r²SCAN gives PtNiSi [P3m1] (+2.4% uniaxial strain along [1-100]) an average volume per atom of 13.5 Å³/atom.
revM11 gives Ba1 N1 Na1 [I4mm] a computed E_g (direct) of 6.072 eV.
HSE06 gives Nb1 O6 Sn1 Ta1 [Cm] (+0.5% (001) biaxial strain) a computed E_g (direct) of 3.818 eV, an E(ε) − E(0) of 0.503 meV/atom and an average in-plane stress (σ_xx + σ_yy)/2 (tensile > 0) of 0.967 GPa.
EAM (force field) gives Al1 Mo2 Ti1 [F-43m] an arithmetic mean of the Voigt and Reuss shear moduli of 51.84 GPa, an isotropic Young's modulus in the Voigt–Reuss–Hill (VRH) scheme of 138.1 GPa, a C11 of 183.4 GPa, a C12 of 113.7 GPa, a C44 of 67.63 GPa and a Poisson's ratio (Hill) of 0.332.
PBEsol gives silver thiophosphate [Pmn2_1] (+0.5% (001) biaxial strain) a lowest ω_opt(Γ) (< 0 if imaginary) of 27.81 1/cm.
r2SCAN0 gives Br1 H1 I1 La1 [R3m] (under an applied pressure of 1 GPa) a computed E_g (direct) of 5.428 eV.
WC gives strontium disilicide [R-3m] (remark: doubtful: it includes the strain energy of another functional's geometry) a ΔE relative to I41/amd of 30.67 meV/atom.
r2SCAN+rVV10+SOC gives Y2 Zn1 [I4/mcm] a DOS within ~0.2 eV of E_F of 1.492 states/eV per atom.
r2SCAN+D4 predicts that Al4 S4 Se1 Te1 [Imm2] has a mean clamped-ion dielectric constant of 4.759 and a n_avg (long-wavelength limit, mean over directions) of 2.182.
MACE-MPA-0 (machine-learned potential) gives Cd2 Mg1 Te6 Zn3 [P3m1] a formation energy per atom of -0.55 eV atom⁻¹.
PBEsol gives Nb1 Si4 Ti3 [Pmm2] a bulk elastic modulus of 155 GPa.
PBEsol gives Co2 Ge2 In1 [C2/m] an average volume per atom of 14.9 Å³/atom.
r²SCAN gives Ag1 Cu3 Ta6 [Amm2] (remark: without LO-TO splitting) a highest optical phonon frequency at Γ of 203 1/cm.
MS0 gives NiPdSi4 [P4/mmm] (remark: doubtful: the cell and its end members may not have kept one structure) a mixing energy relative to NiSi2 and PdSi2 in the Fm-3m structure of 17.36 meV/atom.
vdW-DF-cx gives Au2 Cd1 S4 Si1 [Pmn2_1] (lattice parameters set to Au2ZnSiS4 values) a computed VBM–CBM gap of 1.27 eV.
r2SCAN+D3(BJ) gives In1 K2 O4 Y1 [P2/m] a formation energy per atom of -2.45 eV atom⁻¹.
In the lab, PdGe (Pnma) shows a volume of 15.75 Å³/atom (diffraction). PBEsol gives palladium monogermanide [P2_13] an average volume per atom of 15.4 Å³/atom.
When ZrO2 (tetragonal, P42/nmc) at ambient pressure is measured, the highest zone-centre phonon is 648 cm⁻¹ (powder, Raman spectroscopy). PBEsol gives ZrO2 [P42/nmc] (at 15 GPa) (remark: without LO-TO splitting) a highest optical phonon frequency at Γ of 705 1/cm.
SevenNet-0 (machine-learned potential) predicts that Zr2Co2NiPd [C2/m] has a lowest ω_opt(Γ) (< 0 if imaginary) of 41.92 1/cm.
vdW-DF2 predicts that VF5 [P4/n] (remark: without LO-TO splitting) has a highest optical phonon frequency at Γ of 735 1/cm.
PET-OMAD-S (machine-learned potential) gives Ga2 K1 Li1 S4 [I-4] an average volume per atom of 22.5 Å³/atom.
PBEsol gives NaCu2PSe3S [Cm] a computed VBM–CBM gap of 0.94 eV.
r²SCAN predicts that As1 In1 S4 [I-4] has a hole eff. mass (directional harmonic avg.) of 0.972 m₀.
GW (G0W0@PBEsol) gives Bi2 Cs2 O5 [P1] ([100] axis strained uniaxially by -2.25%) a computed E_g (direct) of 2.803 eV.